Computed values

Formula, Space group, System, experiment, Functional, Remark, Result
ε-Hf3N2, -, -1% uniaxial strain along [0001], -, RPBE, -, density of states within about 0.2 eV of the Fermi energy 0.286 states/eV per atom; strain-induced change in total energy 1.288 meV per atom; σ_uniaxial (tensile > 0) -3.132 GPa
MgCd2S3, P3m1, -, -, DFT (PBE), -, lowest zone-centre optic mode frequency (negative when imaginary) 39.70 cm-1; mean high-frequency relative permittivity 5.370; directionally averaged long-wavelength refractive index 2.317
Ga5Al3P3As5, P3m1, -, -, DFT-LDA, -, ΔH_f -0.40 eV atom⁻¹
CoRu2Ni, Cm, -, -, DFT (PBEsol), -, net magnetization 0.30 μB per atom
Ti (titanium), Im-3m, -, "volume 17.68 Å³/atom (298 K, diffraction)", MS2, -, cell volume per atom 17.0 Å3/atom
indium(III) antimonide-IV, Cmcm, +0.8% uniaxial strain along [001], -, DFT (PBEsol), -, maximum distance from Sb to its first-shell neighbors 3.684 angstrom; mean strain normal to the load axis -0.129 %
LiNbSO, Pmm2, -, -, DFT (PBEsol), doubtful: it includes the strain energy of another functional's geometry, ΔH_f -1.52 eV atom⁻¹
MoReS4, P-6m2, -, -, LDA (VWN), -, density of states within about 0.2 eV of the Fermi energy 0.608 states/eV per atom
GeSi5, C2/m, -1.5% uniaxial strain along [010], -, r2SCAN0, -, computed VBM–CBM gap 1.53 eV
CSi3, P3m1, +0.5% uniaxial strain along [0001], -, GFN1-xTB (tight binding), -, lowest zone-centre optic mode frequency (negative when imaginary) 128.9 cm-1
Ta3VO10, Pm, at 5 GPa, -, PET-OMAD-S (machine-learned potential), -, cell volume per atom 13.0 Å3/atom
Co2ZrSi2, I4/mmm, -1.5% biaxial strain in the (001) plane, -, PET-OMAD-S (machine-learned potential), -, strain-induced change in total energy 6.264 meV per atom; mean in-plane stress σ_∥ (positive = tensile) -5.462 GPa
Sr2N (distrontium nitride), R-3m, -, -, r2SCAN+D3(BJ), -, cell volume per atom 29.2 Å3/atom
MgGeO3 (magnesium metagermanate), P4mm, -, "MgGeO3 (R-3): highest zone-centre phonon 722 cm⁻¹ (powder, Raman and infrared spectroscopy)", DFT-LDA, without LO-TO splitting, top zone-centre optical mode 761 cm-1
TiWSi4, Cmmm, -, -, MACE-MPA-0 (machine-learned potential), -, lowest zone-centre optic mode frequency (negative when imaginary) 136.6 cm-1
V2Mo2SSe7, P3m1, -, -, DFT (PBE), -, density of states within about 0.4 eV of the Fermi energy 0.287 states/eV per atom; spin polarization near the Fermi level -20.25 %; maximum local spin moment 0.850 μB
Ca2FeMoSb4, P-4m2, at 6 GPa, -, DFT (PBE), -, cell volume per atom 22.4 Å3/atom
TiNbCAl, R3m, on the lattice of TiNbCSi, -, DFT (PBEsol), -, average distance from each atom to its closest neighbor 2.265 angstrom; mean distance between the aluminum site and the 12 closest atoms 2.910 angstrom
Sn5SSe5Te4, P3m1, -, -, r2SCAN+rVV10, "doubtful: the average over energy may be far from the value at the Fermi level itself, and can even change the other way", density of states within about 0.4 eV of the Fermi energy 0.300 states/eV per atom
alpha-BiB3O6, C2, -2.4% uniaxial strain along [001], unstrained BiB3O6 (C2): band gap 4.55 eV (single crystal), GW (G0W0 from PBE), -, computed VBM–CBM gap 5.75 eV
low cristobalite (silicon dioxide), -, -, "formation enthalpy -907.8 kJ/mol (alpha cristobalite, 298 K)", DFT (PBE), -, ΔH_f -2.78 eV atom⁻¹
PdTe2 (palladium ditelluride), Pa-3, -, "PdTe2 (P-3m1): volume 23.90 Å³/atom (113 K, diffraction)", rev-vdW-DF2, -, cell volume per atom 24.5 Å3/atom
rock-salt lanthanum monobismuthide, -, -, -, DFT (PBE), -, cell volume per atom 37.0 Å3/atom
CeAgSb2, P4/nmm, -, "saturation moment per atom 0.1175 μB (tetragonal, single crystal, 2 K, magnetisation)", DFT (PBEsol), -, net magnetization 0.13 μB per atom
Hf2WSiO8, I-4m2, -, -, MACE-MPA-0 (machine-learned potential), -, cell volume per atom 12.1 Å3/atom
Si7C4Ge3, R3m, -, -, PBE+D2, doubtful: it includes the strain energy of another functional's geometry, ΔH_f 0.18 eV atom⁻¹
Li2ZnCrF7, Ima2, -, -, DFT (r2SCAN), -, net magnetization 0.27 μB per atom
NbCrAlC, P6_3mc, -, -, MACE-MPA-0 (machine-learned potential), -, lowest zone-centre optic mode frequency (negative when imaginary) 83.06 cm-1
Co3Al, Pmmn, -, -, EAM (force field), -, cell volume per atom 12.3 Å3/atom
Hf2ZrS6, -, sheet, -, GLLB-SC, doubtful, electron band mass 0.48 m₀
Pt3NiGe2Si2, Pm, -, -, DFT (r2SCAN), doubtful: it includes the strain energy of another functional's geometry, ΔH_f -0.53 eV atom⁻¹
BN, P-6m2, "+3% uniaxial strain along [11-20], other dimensions held", unstrained BN (P-6m2): optical gap 6.04 eV (deep-UV cryogenic micro-photoluminescence of the exciton), HSE06@PBE, -, computed VBM–CBM gap 5.54 eV